Simulation summary

At the revPBE+D3 level, rocksalt lead(II) selenide shows an elastic constant C33 of 142 GPa, an elastic constant C44 of 16.1 GPa and an elastic constant C66 of 16.1 GPa. In experiments on it, the C44 is 15.9 GPa (300 K).
At the r2SCAN level, L12 ScPt3 (space group Pm-3m) shows a volume of 15.8 Å³/atom. Measurements on ScPt3 (Pm-3m) find a volume of 15.45 Å³/atom (diffraction).
At the revPBE+D3 level, cubic perovskite CsCaCl3 (space group Pm-3m) shows a volume of 32.0 Å³/atom.
At the vdW-DF-cx level, tetragonal CsPb2Br5 (space group I4/mcm) shows an elastic constant C33 of 17.4 GPa, an elastic constant C44 of 10.5 GPa and an elastic constant C66 of 18.0 GPa.
According to revPBE, demicheleite-(Br) (bismuth sulfide bromide) (space group Pnma) (remark: it relaxed far from the starting structure) has a formation energy of -0.53 eV/atom. In the lab, it shows a formation enthalpy of -0.5811 eV/atom (powder, 298 K, decomposition pressure measurements).
At the HSE06+D3 level, Ba2YGaTe5 (space group Cmc21) shows a lattice constant a of 4.406 Å, a lattice constant b of 19.721 Å and a lattice constant c of 13.829 Å. Experiment gives Ba2YGaTe5 (Cmc21) a = 4.441, b = 20.035, c = 14.053 Å (153 K, diffraction, on the paper's own axes).
At the PBE0 level, B1 rubidium fluoride shows a lattice constant a of 5.686 Å. In experiments on it, a = 5.64 Å (298 K).
According to revPBE+D3, dimorphite (As4S3) (space group Pnma) has a calculated least direct gap of 1.46 eV.